optB88-vdW gives BaSrZn2O2S2 [Amm2] a direction-averaged hole mass mh (harmonic mean) of 0.655 m0 and a mixing enthalpy with respect to Cmcm SrZnOS and Cmcm BaZnOS of 5.973 meV/atom.
RPBE+D3 predicts that the (11-20) surface of InGaAlP3 [P3m1] (6.0 Å film) has an ionisation energy of 5.43 eV.
GW (G0W0@PBE) predicts that beta-Y2Si2O7 [C2/m] has a theoretical electronic band gap of 7.00 eV.
PBE+D3(BJ) gives TiMo₂TaS₈ [Pmm2] a density of states within about 0.4 eV of the Fermi energy of 0.497 states/eV per atom.
BLYP+D3(BJ) gives the BeSnAs₂ (112̄0) surface [R3m] (4.0 Å film) an ionisation energy of 4.78 eV.
MACE-MPA-0 (machine-learned potential) predicts that Ta₃Nb₃C₂N₄ [Cm] has a formation enthalpy of -0.88 eV per atom.
Measurements on TiO2 (P42/mnm) find a volume of 10.38 Å³/atom (diffraction). PET-OMat-S (machine-learned potential) predicts that TiO₂(B) has a volume of 12.2 A^3/atom.
LAK gives Zn substituting for Pd in PtPdSi [C2/m] (1 in 8) a density of states within about 0.4 eV of the Fermi energy of 0.417 states/eV per atom.